At the HISS+SOC level, NbRuRhAl (space group P4mm) shows a calculated bandgap of 0.00 eV.
According to r2SCAN, Hf2Mn2Al3 (space group P6/mmm) (remark: not the ground state) has a near-Fermi-level density of states (DOS, window half-width ≈ 0.4 eV) of 0.668 states/eV per atom, a spin polarization ratio near the Fermi energy of 15.29 %, a maximum zone-centre vibrational frequency of the computational cell of 510.7 cm^-1 and a maximum site-projected spin moment of 3.756 μ_B.
At the SevenNet-l3i5 (machine-learned potential) level, Pb5Sn3 (space group R3m) shows a bulk modulus B0 of 29 GPa.
At the HISS level, InSnCu₄ (space group No. 216) (on the lattice of InNbCu4) shows a near-Fermi-level density of states (DOS, window half-width ≈ 0.2 eV) of 0.185 states/eV per atom.
At the PBEsol level, L12 TiCo₃ (+2.4% biaxial strain in the (110) plane) (remark: without LO-TO splitting) shows a highest phonon wavenumber at q = 0 (without LO–TO splitting) of 286 cm^-1.
According to rVV10, TlTeH (space group No. 2) (+1.6% biaxial strain in the (100) plane, other dimensions held) has a mean NN distance of 2.225 angstrom, a shortest bond length from H to its first coordination sphere of 0.753 angstrom and a distance from hydrogen to the furthest atom in its first coordination sphere of 0.753 angstrom.
At the LDA level, boron nitride (BN) (space group No. 187) (-4.5% uniaxial strain along [1-100]) (remark: without LO-TO splitting) shows a highest phonon wavenumber at q = 0 (without LO–TO splitting) of 1517 cm^-1. Measurements on unstrained BN (hexagonal, AA' stacking, P63/mmc) find a highest zone-centre phonon of 1367 cm⁻¹ (infrared spectroscopy).
According to HSE06, Fr₂AsOCl₄F (space group No. 107) (-1.6% uniaxial strain along [001]) has a volume per atom of 30.8 Å³ per atom.